DFT results

compound, space group, observed, functional, remark, result
Fe3P, I-4, "ordered moment = 2.12 μB (Fe3P type, for Fe, Fe(I) site, neutron diffraction)", DFT (PBEsol), -, spin moment of iron 2.05 μB
szomolnokite (FeSO4·H2O), C2/c, -, RPBE, -, spin moment of iron 3.39 μB
Fe2Mo3O8, P63mc, "ordered moment = 4.6 μB (for Fe, 4.2 K, neutron powder diffraction)", LAK, -, spin moment of iron 3.71 μB; spin moment of molybdenum 0.49 μB
PbFeO(BO3), Pnma, -, r²SCAN+D4, -, spin moment of iron 3.82 μB
M-type hexaferrite PbFe12O19, -, -, DFT (PBE), -, spin moment of iron 3.56 μB; spin moment of oxygen 0.39 μB
alpha-Fe2O3, R-3c, "ordered moment = 4.9 μB (α, for Fe, 4.2 K)", r²SCAN+D3, -, spin moment of iron 3.69 μB
L10 FePt, P4/mmm, "ordered moment = 2.8 μB (for Fe, by neutron diffraction, on a bulk sample)", HSE06+D3, -, spin moment of iron 3.46 μB; spin moment of platinum 0.35 μB
marcasite FeTe2, Pnnm, -, B3LYP, -, spin moment of iron 0.00 μB
CuFeS2, I-42d, "ordered moment = 3.9 μB (chalcopyrite, for Fe)", revPBE, -, spin moment of iron 3.06 μB
Fe2BP3O12, P63/m, -, revPBE+D3, D3 may have made this false, spin moment of iron 3.77 μB
SrFe2As2, I4/mmm, ordered moment = 0.94 μB (for Fe), HSE06+D3, -, spin moment of iron 3.18 μB
CuAl2-type Fe2B, -, "ordered moment = 1.9 μB (tetragonal CuAl2-type, for Fe)", vdW-DF-cx, -, spin moment of iron 1.78 μB
chalcopyrite AgFeSe2, I-42d, -, BEEF-vdW, -, spin moment of iron 3.23 μB
D03-ordered Fe3Al, -, ordered moment = 2.18 μB (for Fe), PBE+D3, -, spin moment of iron 2.36 μB
inverse Heusler Fe2CoGa, -, -, vdW-DF3-opt2, -, spin moment of iron 2.55 μB; spin moment of cobalt 1.06 μB
BaFeF4, Cmc21, "ordered moment = 4.1 μB (for Fe, 4.2 K)", revPBE+D3, -, spin moment of iron 3.30 μB